Calculations on barium selenide in Fm-3m, cubic (cell parameters taken from BaS) with GW (G0W0 from LDA) yield a calculated lowest direct bandgap of 2.964 eV. As measured, unstrained BaSe (NaCl structure, Fm-3m) has a smallest direct gap of 3.66 eV (2 K, at X).
Calculations on ordered In0.25Ga0.25Al0.5N in P3m1, trigonal ((0001)-plane biaxial strain: +2%) with DFT-PBE yield a calculated lowest direct bandgap of 1.248 eV.
Calculations on a freestanding sheet of ordered CdS0.5Se0.5 with DFT-PBE (remark: doubtful) yield an electron affinity χ of 4.60 eV.
With DFT-PBE, we obtain for RbS2Y in R-3m, rhombohedral ((11-20)-plane biaxial strain: -2%) a calculated bandgap of 2.25 eV. Experiment gives RbS2Y (R-3m) a band gap of 4.04 eV (doped, band edge in photoluminescence excitation).
With DFT-PBEsol, we obtain for Cr4AlSnC2 in P-6m2 (+2.4% biaxial strain in the (0001) plane, other dimensions held) a D(E) averaged from about 0.2 eV below to about 0.2 eV above E_F of 0.947 states/eV per atom, a spin polarization near E_F of 12.51 %, a largest atomic spin magnetic moment of 0.724 μB, an elastic strain energy of 15.54 meV/atom and an average in-plane stress (tensile positive) of 7.721 GPa.
Calculations on PbGe2C in P3m1 (at 2 GPa) with r2SCAN+rVV10 yield an a-axis length of 3.204 Å, a c of 8.427 Å, a mass density of 8.079 g/cm3, a mean nearest-neighbour (NN) spacing of 2.215 Å, a shortest bond length from Pb to its first coordination sphere of 2.439 Å and a longest Pb bond length in the first coordination shell of 2.439 Å.
With CHGNet 0.3.0 (machine-learned potential), we obtain for NiS in Fm-3m (+0.5% biaxial strain in the (001) plane) a volume per atom of 13.2 A^3/atom. Experimentally, unstrained NiS (R3m) has a volume of 14.02 Å³/atom (diffraction).
Calculations on Ca2CoMnO6 in P4/mmm, tetragonal with PET-OMat-S (machine-learned potential) yield a G_VRH of 68.44 GPa, a Hill-averaged Young's modulus of 174.6 GPa, a C11 of 209.8 GPa, a C12 of 96.48 GPa, a C13 of 94.03 GPa and a C33 of 182.7 GPa.
With DFT-r2SCAN, we obtain for Cu3NbSe2S2 in Cmm2 (+0.5% biaxial strain in the (001) plane) a m_e* of 1.10 m_e.
Calculations on Ru2Sn2Th in I4/mmm, tetragonal with DFT-PBEsol yield a D(E) averaged from about 0.2 eV below to about 0.2 eV above E_F of 0.511 states/eV per atom, a G_VRH of 29.07 GPa, a Hill-averaged Young's modulus of 81.59 GPa, a C11 of 161.3 GPa, a C12 of 152.6 GPa and a C13 of 105.5 GPa.
Calculations on ordered AlP0.25As0.75 in Cc, monoclinic with GFN1-xTB (tight binding) yield a volume per atom of 21.5 A^3/atom.
With MACE-MPA-0 (machine-learned potential), we obtain for ordered Sn0.5Ge0.5BiSbS4 in P2, monoclinic (remark: without LO-TO splitting) a highest phonon wavenumber at q = 0 (without LO–TO splitting) of 285 cm^-1.